First-principles data

[PET-OMat-S (machine-learned potential)] orthorhombic MnZnPd2 [Pmmm, #47] (remark: without LO-TO splitting): maximum zone-center phonon frequency (no LO-TO splitting) = 212 cm-1
[EAM (force field)] orthorhombic MgAg2 [Cmcm, #63], at 4 GPa (remark: without LO-TO splitting): maximum zone-center phonon frequency (no LO-TO splitting) = 327 cm-1
[MACE-MPA-0 (machine-learned potential)] cubic Cs2CuBiF6 [Fm-3m, #225] (remark: without LO-TO splitting): maximum zone-center phonon frequency (no LO-TO splitting) = 378 cm-1
[MACE-MPA-0 (machine-learned potential)] tetragonal Al3P2As [I-4m2, #119] (remark: without LO-TO splitting): maximum zone-center phonon frequency (no LO-TO splitting) = 428 cm-1
[GFN1-xTB (tight binding)] GeSi11 [R3] (remark: without LO-TO splitting): maximum zone-center phonon frequency (no LO-TO splitting) = 441 cm-1
[rigid-ion Morse (force field)] orthorhombic Ba2SrTi3O9 [Cmmm, #65] (remark: without LO-TO splitting): maximum zone-center phonon frequency (no LO-TO splitting) = 695 cm-1
[PET-MAD-S 1.6 (machine-learned potential)] tetragonal ordered Sc0.75Al0.25N [I4/mmm, #139], +0.5% biaxial strain in the (001) plane (remark: without LO-TO splitting): maximum zone-center phonon frequency (no LO-TO splitting) = 618 cm-1
[PET-OMat-S (machine-learned potential)] CSi3 [P-4m2] (remark: without LO-TO splitting): maximum zone-center phonon frequency (no LO-TO splitting) = 635 cm-1
[PET-OMat-S (machine-learned potential)] MoFe2Al [Fm-3m] (remark: not the ground state; without LO-TO splitting): maximum zone-center phonon frequency (no LO-TO splitting) = 338 cm-1
[GGA-PBEsol] monoclinic Mg4CdZnO6 [P2/m, #10], at 4 GPa (remark: without LO-TO splitting): maximum zone-center phonon frequency (no LO-TO splitting) = 626 cm-1
[PBE+D3(BJ)] trigonal Se [P3221, #154] (remark: without LO-TO splitting): maximum zone-center phonon frequency (no LO-TO splitting) = 203 cm-1; vs lab value: highest zone-centre phonon = 237 cm⁻¹ (trigonal, A1 mode, Raman scattering)
[PET-OMat-S (machine-learned potential)] rhombohedral HfMoCN [R3m, #160] (remark: without LO-TO splitting): maximum zone-center phonon frequency (no LO-TO splitting) = 647 cm-1
[r²SCAN] hexagonal ScGa3C3 [P-6m2, #187] (remark: without LO-TO splitting): maximum zone-center phonon frequency (no LO-TO splitting) = 609 cm-1
[MACE-MPA-0 (machine-learned potential)] Hf2ZrVN4 [Pmm2] (remark: without LO-TO splitting): maximum zone-center phonon frequency (no LO-TO splitting) = 533 cm-1
[MACE-MPA-0 (machine-learned potential)] monoclinic Ag9CuIn2Sn4 [Cm, #8] (remark: without LO-TO splitting): maximum zone-center phonon frequency (no LO-TO splitting) = 143 cm-1
[PET-OMAD-S (machine-learned potential)] trigonal MgHg2S2Se [P3m1, #156] (remark: without LO-TO splitting): maximum zone-center phonon frequency (no LO-TO splitting) = 343 cm-1
[SevenNet-0 (machine-learned potential)] Na4AuCuP2 [C2/m] (remark: without LO-TO splitting): maximum zone-center phonon frequency (no LO-TO splitting) = 367 cm-1
[MACE-MPA-0+D3(BJ) (machine-learned potential)] tetragonal SrAl2PbO6 [I-42m, #121] (remark: without LO-TO splitting): maximum zone-center phonon frequency (no LO-TO splitting) = 674 cm-1
[DFT-LDA] hexagonal NiS, +2.4% biaxial strain in the (0001) plane (remark: without LO-TO splitting): maximum zone-center phonon frequency (no LO-TO splitting) = 300 cm-1; vs lab value: unstrained NiS (R3m): highest zone-centre phonon = 370 cm⁻¹ (Raman)
[GGA-PBEsol] CsCl-type RuAl, +2% biaxial strain in the (001) plane (remark: without LO-TO splitting): maximum zone-center phonon frequency (no LO-TO splitting) = 312 cm-1
[PET-OMat-S (machine-learned potential)] rhombohedral CoCu [R-3m, #166] (remark: without LO-TO splitting): maximum zone-center phonon frequency (no LO-TO splitting) = 270 cm-1
[r²SCAN] tetragonal TiO2 [P42/nmc, #137], on the lattice of HfO2 (remark: without LO-TO splitting): maximum zone-center phonon frequency (no LO-TO splitting) = 588 cm-1; vs lab value: unstrained TiO2 (rutile, P42/mnm): highest zone-centre phonon = 826 cm⁻¹ (single crystal, B2g mode)
[MACE-MPA-0 (machine-learned potential)] GeBi2Te4, sheet, -0.8% biaxial strain in its plane (remark: without LO-TO splitting): maximum zone-center phonon frequency (no LO-TO splitting) = 192 cm-1
[r2SCAN+D3(BJ)] trigonal W2MoS6 [P3m1, #156], +3% biaxial strain in the (0001) plane, other dimensions held (remark: without LO-TO splitting): maximum zone-center phonon frequency (no LO-TO splitting) = 458 cm-1
[GGA-PBEsol] BaHfN2 [R3m], +2.4% biaxial strain in the (0001) plane (remark: without LO-TO splitting): maximum zone-center phonon frequency (no LO-TO splitting) = 786 cm-1
[PET-OMat-S (machine-learned potential)] trigonal ordered Ge0.75Si0.25 [P3m1, #156] (remark: without LO-TO splitting): maximum zone-center phonon frequency (no LO-TO splitting) = 379 cm-1
[PET-MAD-S 1.6 (machine-learned potential)] YTe [Fm-3m], on the lattice of LaTe (remark: without LO-TO splitting): maximum zone-center phonon frequency (no LO-TO splitting) = 123 cm-1
[GGA-PBE] tetragonal Na2TaNbO6 [P4/m, #83] (remark: without LO-TO splitting): maximum zone-center phonon frequency (no LO-TO splitting) = 867 cm-1
[MACE-MPA-0 (machine-learned potential)] GaAl3O6 [R3], +0.75% biaxial strain in the (0001) plane (remark: without LO-TO splitting): maximum zone-center phonon frequency (no LO-TO splitting) = 697 cm-1
[MACE-MPA-0 (machine-learned potential)] tetragonal RuIr [P4/mmm, #123], +0.75% biaxial strain in the (001) plane (remark: without LO-TO splitting): maximum zone-center phonon frequency (no LO-TO splitting) = 133 cm-1
[PET-OMat-S (machine-learned potential)] rhombohedral In3GaAs2Sb2 [R3m, #160] (remark: without LO-TO splitting): maximum zone-center phonon frequency (no LO-TO splitting) = 203 cm-1
[PET-OMat-S (machine-learned potential)] CdZnO2 [Pmc21], +1.5% biaxial strain in the (010) plane (remark: without LO-TO splitting): maximum zone-center phonon frequency (no LO-TO splitting) = 490 cm-1